DFT results

## SiAs4S8 in #216
r2SCAN+rVV10 results
volume per atom: 21.8 Å^3/atom

## FeCo2Al2 in I4/mmm
r²SCAN results
volume per atom: 12.3 Å^3/atom

## Pr4Rh3Cu in #25
r2SCAN+rVV10 results
volume per atom: 23.1 Å^3/atom

## BaSrZrSnO6 in #216
r²SCAN results
volume per atom: 14.2 Å^3/atom

## V5Ga2C3 in R-3m
r²SCAN results
volume per atom: 11.2 Å^3/atom

## La2Ni7Al3 in #10
r2SCAN+rVV10 results
volume per atom: 15.1 Å^3/atom

## NaCaYCdF8 in #119
r²SCAN results
volume per atom: 13.2 Å^3/atom

## BaBeSiO4 in #173, spin polarisation off
r²SCAN results
volume per atom: 13.0 Å^3/atom

## ZrNiZn4 in #51
r²SCAN results
volume per atom: 14.8 Å^3/atom

## γ-GeTe in Pnma
r2SCAN+rVV10 results
volume per atom: 26.7 Å^3/atom
lab value: GeTe (Fm-3m): volume 27.27 Å³/atom (diffraction)

## ZnTiNb2O8 in #15
HSE06 results
volume per atom: 11.0 Å^3/atom

## ZnBe2S3 in #43
HSE06 results
volume per atom: 16.0 Å^3/atom

## CuSe3Br in #53
r2SCAN+rVV10 results
volume per atom: 24.9 Å^3/atom
lab value: volume 24.80 Å³/atom (diffraction)

## Ti2MnPdSb2 in #160
r²SCAN results
volume per atom: 19.2 Å^3/atom

## V5GeSi2 in #69
r²SCAN results
volume per atom: 13.1 Å^3/atom

## Cu2InGaTe4 in #82
HSE06+D3 results
volume per atom: 27.6 Å^3/atom

## Nb3SBr7 in #156
r2SCAN+rVV10 results
volume per atom: 25.2 Å^3/atom

## Rh2O3(II)-type Fe2O3
r2SCAN+U results
volume per atom: 9.9 Å^3/atom
lab value: Fe2O3 (R-3c): volume 10.04 Å³/atom (diffraction)

## NaCuTe in P4/nmm
r2SCAN+rVV10 results
volume per atom: 22.1 Å^3/atom
lab value: volume 22.73 Å³/atom (diffraction)

## W7Mo24Pt in #225
r²SCAN results
volume per atom: 15.7 Å^3/atom

## GdNiC2 in Amm2
r²SCAN results
volume per atom: 12.4 Å^3/atom

## CsIr2O6 in Fd-3m
PBEsol results
volume per atom: 14.3 Å^3/atom

## Mg2In2Se4S in #164
HSE06 results
volume per atom: 26.2 Å^3/atom

## Zr3Zn2O in P4132
r²SCAN results
volume per atom: 16.2 Å^3/atom

## Ti3Si in #63
PBEsol results
volume per atom: 15.8 Å^3/atom

## CaHf2OsIr2 in #164
r²SCAN results
volume per atom: 17.7 Å^3/atom

## CaRh2B2 in #139
r²SCAN results
volume per atom: 14.6 Å^3/atom
lab value: CaRh2B2 (Fddd): volume 14.29 Å³/atom (diffraction)

## HgH10C6O2 in #14
r2SCAN+rVV10 results
volume per atom: 9.4 Å^3/atom
lab value: volume 10.07 Å³/atom (173 K, diffraction)

## Ga2SeS in P-3m1
vdW-DF3-opt2 results
volume per atom: 23.3 Å^3/atom

## Cu7CdIn8Te16 in #82
HSEsol results
volume per atom: 30.3 Å^3/atom

## Ba2S3 in I41md
r²SCAN results
volume per atom: 29.2 Å^3/atom

## LaIn5 in #71
r²SCAN results
volume per atom: 26.7 Å^3/atom